tetragonal SSeZn₂ (I4̄2d); HSE06; theoretical E_g: 2.84 eV
orthorhombic Ni₆TiW (010) (Pmm2); r²SCAN (remark: on the TiNi3 side of (010), with the saddle 0.51 eV below the gas); r2SCAN H₂O(g) dissociative chemisorption barrier: 0.00 eV
tetragonal Ba₄Bi₂O (I4/mmm); r²SCAN; mean atomic volume: 37.6 Å3/atom
TaPd12Sn3 (P4/mmm); r²SCAN; magnetic moment per atom: 0.00 μB/atom
orthorhombic NbSSe (Pnma); r2SCAN+D4 (remark: the magnetic order is undecided); magnetic moment per atom: 0.28 μB/atom
monoclinic IrSeSn (P2₁/c); r²SCAN; mean atomic volume: 20.4 Å3/atom
triclinic O₂Rb₂Sn (P1̄); r2SCAN+rVV10; mean atomic volume: 23.9 Å3/atom [observed: O2Rb2Sn (P212121): volume = 24.10 Å³/atom (diffraction)]
orthorhombic Mg₂Rh₃Si (Cmmm); r²SCAN; magnetic moment per atom: 0.00 μB/atom
Y3GaO6 (Cmc21); HSEsol; formation energy from the elements: -3.39 eV/atom
CdZn7O8 (Cm), O vacancy; r2SCAN, against HSE06's band edges; donor transition level below the conduction band minimum: 1.07 eV; deepest defect transition level, from the nearer of the VBM and CBM: 1.07 eV
spinel MgRh2O4 (Fd-3m); r2SCAN+rVV10; mass per unit volume: 6.31 g/cc; ΔE vs. competing phases: 12 meV atom⁻¹; atomization energy per atom: 5.08 eV/atom
chalcopyrite silver gallium selenide (I4̄2d); r²SCAN; theoretical E_g: 0.84 eV [observed: band gap = 1.81 eV (298 K, direct)]
hexagonal DyHg₃ (P6₃/mmc); r²SCAN (remark: 4f moments left out); magnetic moment per atom: 0.00 μB/atom
cubic Laves phase Rh₂Y; r²SCAN (remark: −1.98 eV and −2.62 eV on other faces); meta-GGA (r2SCAN) adsorption energy for *O: -2.30 eV
YAlGeO5 (Pbam), element: O; r2SCAN, initial state alone; mean O 1s core-electron binding energy (CEBE) neglecting final-state effects: 526.35 eV; maximum O 1s BE difference between sites (initial-state estimate): 1.38 eV
tetragonal AuCe₂O₂ (I4/mmm); r²SCAN; formation energy from the elements: -2.71 eV/atom
orthorhombic AsO₄SrTl (P2₁2₁2₁); r²SCAN; G-modulus: 33 GPa; Young's modulus: 84 GPa
hexagonal GaN₃Zr₄ (P6₃/mmc), Fᵢ; r²SCAN; interstitial fluorine binding energy: 3.23 eV; ΔV on adding one F atom: 5.4 Å^3; change in total cell magnetisation on addition of one fluorine atom: 0.00 μ_B
monoclinic In₄S₂Se₃ (P2₁/m); r2SCAN+rVV10; magnetic moment per atom: 0.00 μB/atom
rhombohedral GeSc₂Zn₁₆ (0001) (R3m); r²SCAN; surface energy γ: 1.09 J m⁻²
orthorhombic BrFGe (P2₁2₁2₁); r2SCAN+rVV10; magnetic moment per atom: 0.00 μB/atom
cubic IrRh₃ (111) (Pm3̄m); r²SCAN; work function: 5.24 eV
SrNb8O14 (Pbam); r2SCAN, harmonic; lowest zone-center optical phonon frequency from r2SCAN (imaginary modes shown as negative): 43 cm-1; r2SCAN maximum zone-center phonon frequency without the nonanalytic correction: 749 cm-1; lowest cell-doubling phonon frequency (r2SCAN, negative if imaginary): 44 cm-1; largest imaginary phonon frequency (r2SCAN, given as negative, 0 if none): 0 cm-1; highest frequency in the r²SCAN phonon dispersion: 760 cm-1; average phonon frequency (r2SCAN): 350 cm-1
tetragonal AsTeZr (P4/nmm); r2SCAN+rVV10; magnetic moment per atom: 0.00 μB/atom